PBEsol gives CaZn4Se4Te (Imm2, no. 44) an atomic volume of 25.5 Å³ per atom.
HSE06 predicts that BaN2 (C2/c, no. 15) has an atomic volume of 18.5 Å³ per atom. In experiments on it, the volume is 18.39 Å³/atom (295 K, diffraction).
OFR2 gives Sn4SeTe3 (R-3m, no. 166) (remark: doubtful: it includes the strain energy of another functional's geometry) a formation energy from the elements of -0.30 eV/atom.
HSE06 gives Li3HfZr2Se6 (P-31m) an aggregate compressional wave velocity V_P of 4.268 km/s, a shear sound speed (polycrystalline) of 2.551 km/s and a θ_D from elastic constants of 310.6 K.
HSE06 gives Rb4ZnSb2 (R-3m, no. 166) a calculated E_g (direct) of 1.403 eV and a harmonic mean of the directional hole effective masses of 1.916 m0.
B1WC predicts that MgCdGe2P3As (P1, no. 1) (+1.5% uniaxial strain along [010]) has a calculated electronic band gap of 1.84 eV.
r2SCAN+SOC predicts that Pt4Si3Ge (Pm, no. 6) has an average DOS within approximately ±0.2 eV of the Fermi level of 0.229 states/eV per atom.
LAK gives Cr3WSi8 (C222, no. 21) an average DOS within approximately ±0.4 eV of the Fermi level of 0.247 states/eV per atom.
r2SCAN gives Ca2Ge3 (C2/m, no. 12) a formation energy from the elements of -0.34 eV/atom.
HSE06+D3(BJ) gives TiNbSe4 (P2/m, no. 10) (+2% biaxial strain in the (001) plane) an average DOS within approximately ±0.2 eV of the Fermi level of 0.355 states/eV per atom, a strain energy per atom of 7.669 meV/atom and a half-trace of the in-plane stress tensor (compression negative) of 3.075 GPa.
HSE06+D3(BJ) gives Ti3S2Se4 (P-3m1) an average DOS within approximately ±0.2 eV of the Fermi level of 0.102 states/eV per atom.
r2SCAN predicts that Mg2ZrGeN4 (Pmn21, no. 31) (remark: without LO-TO splitting) has a top zone-centre optical mode of 757 1/cm.
SOGGA11 predicts that GeSiC2 (R3m) (-1% uniaxial strain along [0001]) (remark: doubtful: the gap is so narrow that the bands may be crossed or inverted) has a calculated E_g (direct) of 1.763 eV.
PBEsol gives BaNiO3 (P63mc, no. 186) (+2% biaxial strain in the (0001) plane, other dimensions held) a strain energy per atom of 6.601 meV/atom and a half-trace of the in-plane stress tensor (compression negative) of 3.845 GPa.
HSE06 predicts that PdTe (P42/mmc, no. 131) has a calculated electronic band gap of 0.00 eV. Measurements on PdTe (NiAs type, P63/mmc) find a band gap of 0 eV (a metal, no gap).
PBEsol gives InGa5P6 (R3) a softest optical mode frequency at q = 0 (negative if unstable) of 67.69 1/cm.